Within PET-OMat-S (machine-learned potential), AlGaAs₂ (space group P4̄m2) (in the unit cell of GaAlP₂) is found to have a G_VRH of 38.14 GPa, a VRH-averaged elastic modulus E of 102.3 GPa, an elastic constant C11 of 167.3 GPa, an elastic constant C12 of 63.52 GPa, an elastic constant C13 of 91.23 GPa and an elastic constant C33 of 139.3 GPa.
Within DFT (PBEsol), MgGeN₂ (space group R3m) (-0.75% biaxial strain parallel to (0001)) is found to have a G_VRH of 70.56 GPa, a VRH-averaged elastic modulus E of 182.2 GPa, an elastic constant C11 of 274.5 GPa, an elastic constant C12 of 100.5 GPa and an elastic constant C13 of 62.34 GPa.
Within AM05, Na (space group R-3m) is found to have a density of electronic states g(E) within roughly 0.4 eV on either side of the Fermi level of 0.475 states/eV per atom.
Within DFT (PBEsol), YNi2Si2 (space group I4/mmm) (on the lattice of YPd2Si2) is found to have a density of electronic states g(E) within roughly 0.2 eV on either side of the Fermi level of 0.690 states/eV per atom.
Within DFT (PBEsol), GeSi₃ (space group P4̄m2) (+2.4% biaxial strain parallel to (110)) is found to have a bulk modulus B0 of 77 GPa.
rhombohedral Al₄C₃ (space group R3̄m) (-0.5% biaxial strain parallel to (0001)) was studied in DFT (PBE), where its cell volume per atom equals 11.6 Å³ per atom. As measured, unstrained Al4C3 (R-3m) has a volume of 11.42 Å³/atom (diffraction).
rutile RuO₂ (pressurized to 6 GPa) was studied in DFT (PBEsol), where its out-of-plane (c-axis) ρλ product equals 11.12 10⁻¹⁶ Ω m².
Within DFT (PBEsol), antiperovskite AlLa₃N (in the unit cell of La₃InN) is found to have a density of electronic states g(E) within roughly 0.2 eV on either side of the Fermi level of 0.531 states/eV per atom, a G_VRH of 43.22 GPa, a VRH-averaged elastic modulus E of 106.4 GPa, an elastic constant C11 of 134.6 GPa, an elastic constant C12 of 31.44 GPa and an elastic constant C44 of 38.41 GPa.
Within DFT (r2SCAN), Ag3Al (space group Fm-3m) is found to have a computed bandgap energy of 0.00 eV.
Within r2SCAN+rVV10, InScN₂ (space group R3m) (pressurized to 2.5 GPa) is found to have an electron effective mass of 0.22 m_e.
Within DFT (r2SCAN), rock-salt HfC (space group Fm3̄m) is found to have a cell volume per atom of 12.5 Å³ per atom.
Within PW91, wurtzite CdS is found to have a computed bandgap energy of 1.19 eV. As measured, CdS (P63mc) has a band gap of 2.4 eV (greenockite).